First-principles data

When Be5Hf in P6/mmm is calculated with DFT-PBE, the calculated band gap is 0.00 eV.
We ran PW91 on a (110) slab of rhodium aluminide (about 8 Å thick, with Ti for the outermost Al) and found that its calculated band gap is 0.00 eV.
We ran DFT-PBE on Au9HgSn2 in C2 and found that its calculated band gap is 0.00 eV.
We ran PBEsol+D3(BJ) on a sheet of BiSbSTe2 in R3m (2 layers) and found that its calculated band gap is 0.38 eV.
When ordered Al0.75In0.25N in Pmmm is calculated with B3LYP, the calculated band gap is 4.48 eV.
When the (001) CaBi2 surface in Cmcm (9.0 Å film) is calculated with DFT (LDA), the calculated band gap is 0.00 eV. In experiments on bulk CaBi2 (Cmcm), the band gap is 0 eV (a metal, no gap).
When the (100) surface of CuBiOTe in P4/nmm (10.0 Å film) is calculated with PBE+rVV10L, the calculated band gap is 0.00 eV. Experimentally, bulk CuBiOTe (P4/nmm) has a band gap of 0.4 eV (optical measurement).
When a two-dimensional structure of 2H-molybdenum(IV) telluride in P63/mmc (1 layer) is calculated with HSE06@PBE, the calculated band gap is 1.57 eV. Experimentally, MoTe2 (P63/mmc) has an optical gap of 1.1 eV (monolayer, direct).